{"compound": "ScGe₂SbTe₅", "space_group": "P3m1", "system": "(0001) biaxial strain, ε = -1%", "method": "rev-vdW-DF2", "unit-cell parameter a [angstrom]": 4.172, "cell length c [angstrom]": 17.20, "volumetric mass density [g/cm^3]": 6.085, "mean nearest-neighbour distance [angstrom]": 2.921, "shortest center-to-vertex distance in the Sb coordination polyhedron [angstrom]": 2.965, "maximum distance from Sb to its first-shell neighbors [angstrom]": 3.258}
{"compound": "CuAu-ordered GaAlAs₂", "space_group": "P-4m2", "method": "optB88-vdW", "bulk elastic modulus [GPa]": 63}
{"compound": "Pt", "space_group": "Fm-3m", "method": "GFN1-xTB (tight binding)", "average volume per atom [Å3/atom]": 17.3, "measured": "volume = 15.08 Å³/atom (diffraction)"}
{"compound": "SnSi₇C₈", "space_group": "R3m", "method": "PBE", "ΔH_f [eV per atom]": -0.06}
{"compound": "zirconium cobalt germanide ZrCo₆Ge₆", "space_group": "P6/mmm", "system": "(0001) biaxial strain, ε = -1.5%", "method": "PBE", "average volume per atom [Å3/atom]": 13.0, "measured": "unstrained ZrCo6Ge6 (P6/mmm): volume = 13.32 Å³/atom (diffraction)"}
{"compound": "NiAl2O4", "space_group": "Fd-3m", "system": "-0.75% uniaxial strain along [110]", "method": "PBEsol", "average volume per atom [Å3/atom]": 9.4}
{"compound": "scandium indium aluminum nitride Sc₂In₃AlN₆", "space_group": "Pmm2", "method": "PBEsol", "hole eff. mass (directional harmonic avg.) [m_e]": 0.477}
{"compound": "hexagonal CsMgCl3", "space_group": "P63/mmc", "system": "-0.75% uniaxial strain along [0001]", "method": "PBE", "hole eff. mass (directional harmonic avg.) [m_e]": 2.311, "energy relative to the unstrained structure [meV atom⁻¹]": 0.339, "stress along the uniaxial loading direction (positive for tension) [GPa]": -0.372}
{"compound": "InGaPAs", "space_group": "Cm", "system": "(001) biaxial strain, ε = -2.25%", "method": "PBE", "maximum distance from As to its first-shell neighbors [angstrom]": 2.628, "strain perpendicular to the (001) plane [%]": 1.761}
{"compound": "gallium aluminum antimonide GaAlSb₂", "space_group": "R3m", "method": "PBE0@PBE", "calculated minimum direct band gap [eV]": 1.449}
{"compound": "LaHfNO₂", "space_group": "Pmma", "method": "r2SCAN", "calculated minimum direct band gap [eV]": 1.712, "measured": "LaHfNO2 (Pnma): band gap = 3.35 eV"}
{"compound": "NbTa3", "space_group": "Cmmm", "method": "SevenNet-l3i5 (machine-learned potential)", "Hill shear modulus [GPa]": 16.68, "modulus of elasticity (Hill average) [GPa]": 48.61, "Poisson's ratio (Hill)": 0.457, "aggregate compressional wave velocity V_P [km s⁻¹]": 3.840, "aggregate shear-wave velocity V_S [km s⁻¹]": 1.077, "Debye characteristic temperature from elastic data [K]": 138.6, "measured": "Nb0.25Ta0.75 (alloy, Im-3m): Debye temperature = 260 K"}
{"compound": "Sn₄GeSTe₄", "space_group": "R3m", "method": "PBE", "ΔH_f [eV per atom]": -0.25}
{"compound": "tungsten molybdenum telluride W₃MoTe₈", "space_group": "P-6m2", "system": "+2.4% strain along [11-20], no Poisson relaxation", "method": "PBE", "m_e* [m_e]": 0.76}
{"compound": "GeBiSb₃Te₇", "space_group": "P3m1", "system": "(0001) biaxial strain, ε = +0.75%", "method": "r2SCAN+rVV10", "unit-cell parameter a [angstrom]": 4.328, "cell length c [angstrom]": 23.98, "volumetric mass density [g/cm^3]": 6.574, "mean nearest-neighbour distance [angstrom]": 3.029, "shortest center-to-vertex distance in the Sb coordination polyhedron [angstrom]": 3.010, "maximum distance from Sb to its first-shell neighbors [angstrom]": 3.189}
{"compound": "wurtzite AlSb", "space_group": "P6₃mc", "method": "LDA", "remark": "doubtful", "low-frequency dielectric constant": 12.9, "measured": "AlSb (F-43m): static permittivity = 12.04"}